{"compound": "NaH2N", "space_group": "#59", "method": "AFQMC", "E_coh [eV/atom]": 3.067}
{"compound": "Cd3In3P3Se2S", "space_group": "#8", "method": "DFT (r2SCAN)", "wavenumber of the lowest-lying optical phonon at the Brillouin zone centre (negative if imaginary) [cm⁻¹]": 44.49}
{"compound": "CsLiI2", "space_group": "#129", "system": "uniaxially strained by -1.5% along [001]", "method": "hybrid DFT (HSE06)", "calculated minimum direct band gap [eV]": 5.120}
{"compound": "Ta2Ti2CN", "space_group": "#44", "method": "r2SCAN+SOC", "formation energy [eV/atom]": -0.9}
{"compound": "Li3N", "space_group": "#221", "system": "uniaxially strained by +2% along [001]", "method": "vdW-DF-cx", "atomic volume [Å³ per atom]": 15, "expt.": "unstrained Li3N (P6/mmm): volume 11.36 Å³/atom (diffraction)"}
{"compound": "MoCdInF6", "space_group": "#149", "method": "DFT (PBEsol)", "calculated electronic band gap [eV]": 0.9}
{"compound": "AgPN2", "space_group": "#122", "system": "at 4 GPa", "method": "ωB97X", "calculated minimum direct band gap [eV]": 9.456}
{"compound": "TaGe", "space_group": "#187", "method": "TM", "DOS near E_F (about ±0.2 eV) [states/eV per atom]": 0.419, "average band velocity magnitude at E_F [10⁵ m/s]": 6.529}